{"formula": "trigonal In8Al15GeAs20Sb4", "sg": "P3m1", "xc": "PBEsol", "remark": "doubtful: the moment doesn't fit the electron count, so bands are partly filled on this k-mesh", "largest spin moment on one atom [μB]": 0.108}
{"formula": "monoclinic BaMnAs2O8", "sg": "C2/m", "xc": "MGGAC", "remark": "not the ground state", "largest spin moment on one atom [μB]": 2.789}
{"formula": "Ti3V2C5", "case": "(010) thin film, thickness ≈ 8 Å, Cr substituted for the outermost Ti", "xc": "PBEsol", "remark": "doubtful", "largest spin moment on one atom [μB]": 0.281}
{"formula": "rhombohedral CoSnF6", "sg": "R-3", "case": "(10-10) face, 7.6 Å thick", "xc": "r2SCAN", "largest spin moment on one atom [μB]": 2.690}
{"formula": "tetragonal uranium nitride chloride", "sg": "P4/nmm", "case": "(100) face, 3.8 Å thick", "xc": "r2SCAN", "largest spin moment on one atom [μB]": 1.990}
{"formula": "monoclinic SrCuMnSe3", "sg": "P21/m", "xc": "HSEsol", "largest spin moment on one atom [μB]": 4.306}
{"formula": "In4GaAl3P8", "sg": "Cm", "case": "neutral In vacancy (site 3 of 3), 32-atom cell", "xc": "r2SCAN+rVV10", "largest spin moment on one atom [μB]": 0.076}
{"formula": "BaFe2P2O8", "sg": "R-3", "case": "Ge substituting for P, 1 in 8", "xc": "r2SCAN+rVV10", "remark": "doubtful: the run may have ended in a false, metastable or unconverged electronic or spin state", "largest spin moment on one atom [μB]": 3.635}
{"formula": "rhombohedral Al7P5As2", "sg": "R3m", "case": "neutral As vacancy defect (site 1 of 2), 56-atom supercell", "xc": "LAK", "largest spin moment on one atom [μB]": 0.085}
{"formula": "orthorhombic MnNiS4", "sg": "Imma", "case": "N incorporated on the S sublattice (next to 2 Mn and 1 Ni), with 12.5% nitrogen", "xc": "PBEsol", "remark": "not the ground state; doubtful: the result may have an error that comes from the set-up or the analysis", "largest spin moment on one atom [μB]": 1.846}
{"formula": "rhombohedral Ba2LaRuO6", "sg": "R-3", "expt.": "Ba2LaRuO6 (P-1): ordered moment = 1.96 μB (powder, for Ru, neutron diffraction)", "xc": "r2SCAN+rVV10", "remark": "not the ground state", "largest spin moment on one atom [μB]": 1.803}
{"formula": "orthorhombic AgCoF4", "sg": "Cmmm", "xc": "PBEsol+U", "remark": "not the ground state", "largest spin moment on one atom [μB]": 3.145}